With PET-OMAD-S (machine-learned potential), we obtain for zinc-blende MgSe (F-43m) (ε_biax = +2% in the (110) plane) an energy relative to the unstrained cell of 4.210 meV/atom and a mean in-plane stress, positive in tension of 1.314 GPa.

With HSE12+SOC, we obtain for ZrNi4Sn (F-43m) a calculated band gap of 0.00 eV.

With DFT-PBEsol, we obtain for Cd4HgZnS6 (P3m1) (lattice fixed to that of Cd4HgZnSe6) (remark: without LO-TO splitting) a highest zone-center phonon frequency of 269 cm⁻¹.

With optPBE-vdW, we obtain for CuGaSTe (I212121) (lattice fixed to that of CuAlSTe) a calculated band gap of 0.27 eV.

Calculations on Zn4SeS2Te (Cm) with r2SCAN+D3(BJ)-ATM yield a formation energy of -0.80 eV per atom.

With DFT-r2SCAN, we obtain for InAuAs2 (P2/m) a volume of 22.4 Å³ per atom.

With DFT-r2SCAN, we obtain for Y2NiIn (P4/mmm) a volume of 22.8 Å³ per atom.

Calculations on Ni3V2O8 (P-1) with CHGNet 0.3.0 (machine-learned potential) yield a volume of 12.5 Å³ per atom. Measurements on Ni3V2O8 (Cmce) find a volume of 10.65 Å³/atom (diffraction).

With r2SCAN+D3(BJ)-ATM, we obtain for TiIrCdAl (F-43m) a calculated band gap of 0.44 eV.

Calculations on MgBeSe2 (I-42d) with DFT-HSE06 yield a calculated band gap of 3.68 eV.

Calculations on Mg2Cd3Se2Te3 (Imm2) (at 2 GPa) with DFT-r2SCAN yield a static dielectric constant of 8.6.

With DFT-r2SCAN, we obtain for Sn2Hg3Se2Te3 (R3m) a density of states within about 0.2 eV of the Fermi level of 0.275 states/eV per atom.

Calculations on B1 ScAs with DFT-PBEsol yield a Poisson's ratio (Hill average) of 0.247, a longitudinal speed of sound in a polycrystal of 5.784 km/s, a transverse speed of sound in a polycrystal of 3.353 km/s and an elastic Debye temperature of 409.0 K.

With DFT-r2SCAN, we obtain for NaBrCl2 (R-3m) (remark: doubtful: it relaxed to a cell whose proportions differ from the given one's by over 8%) a volume of 26.6 Å³ per atom.

With DFT-r2SCAN, we obtain for InAlGe2 (P4/mmm) (lattice fixed to that of InAlSn2) a mean distance to the nearest neighbour of 2.952 Å and a mean distance from the Ge site to its 13 nearest neighbours of 3.273 Å.

Calculations on CdAsO2Cl (P21/m) with PBE0 yield a calculated band gap of 4.46 eV.

Calculations on V2Al3 (C2/m) with DFT-r2SCAN yield an electron-phonon coupling constant λ of 0.199 and an electrons' mean free path at 300 K of 12.05 nm.

With AM05, we obtain for Cs2SeN2 (R-3m) a hole mass (harmonic mean over directions) of 1.554 m_e, a shear modulus (Hill average) of 8.16 GPa, a Young's modulus (Hill average) of 20.49 GPa, an elastic constant C11 of 23.13 GPa and an elastic constant C12 of 9.84 GPa.

Calculations on Li2InGaSe4 (I-4) (3 GPa) with SCAN+rVV10 yield a volume of 22.8 Å³ per atom.

Calculations on Zr3V2NbN6 (P3m1) with r2SCAN+SOC (remark: doubtful: it includes the strain energy of another functional's geometry) yield a formation energy of -1.48 eV per atom.

With EAM (force field), we obtain for W2Co (I4/mcm) a lowest optical phonon at the zone centre (negative if imaginary) of 132.8 cm⁻¹.

With DFT-HSE06, we obtain for In2P3N5 (I-4m2) (2 GPa) a lowest optical phonon at the zone centre (negative if imaginary) of -447.2 cm⁻¹.

Calculations on MgYCu2 (Fm-3m) (lattice fixed to that of MgScCu2) with DFT (LDA) yield a density of states within about 0.2 eV of the Fermi level of 0.724 states/eV per atom and a mean Fermi velocity of 4.781 10⁵ m/s.

Calculations on Ca2Mg2Au4AlGa (C222) with MS1 yield a volume of 21.1 Å³ per atom.